DFT results

trigonal B2Al4P5As (#156), ε_biax = +1.5% in the (0001) plane; DFT-r2SCAN; calculated direct band gap: 0.879 eV
cubic CdTe, +1% uniaxial deformation along [111]; DD-RSH-CAM; calculated direct band gap: 1.518 eV [measured: unstrained CdTe (cubic, F-43m): band gap = 1.45 eV]
LiBeP (P4/nmm), -0.75% uniaxial strain along [001]; HSE06@PBE; calculated direct band gap: 2.312 eV
TiRuAl2 (F-43m), at 4 GPa; B1WC; calculated direct band gap: 1.228 eV
InAlMo2O8 (P-3m1), -0.5% biaxial strain in the (0001) plane; DD-r²SCANH; calculated direct band gap: 5.348 eV
tetragonal Mg5ZnO6 (#115), at 1.5 GPa; DFT-HSE06; calculated direct band gap: 3.997 eV
tetragonal La2Zn2PSbO2 (#99); DFT-HSE06; calculated direct band gap: 0.856 eV
CaSnO3 (R-3), -2% biaxial strain in the (0001) plane; DFT-HSE06; calculated direct band gap: 5.338 eV
orthorhombic SrNbNO2 (#46); MS2; calculated direct band gap: 0.733 eV [measured: SrNbNO2 (perovskite, I4/mcm): band gap = 1.8 eV (powder, UV-vis diffuse reflectance spectroscopy)]
In4AlAs5 (I-4m2); Hartree-Fock; calculated direct band gap: 6.239 eV
orthorhombic Ba2SrO3 (#63), at 6 GPa; DFT (LDA); calculated direct band gap: 2.574 eV
tetragonal TlK4CuO2S (#123); DFT-HSE06; calculated direct band gap: 2.617 eV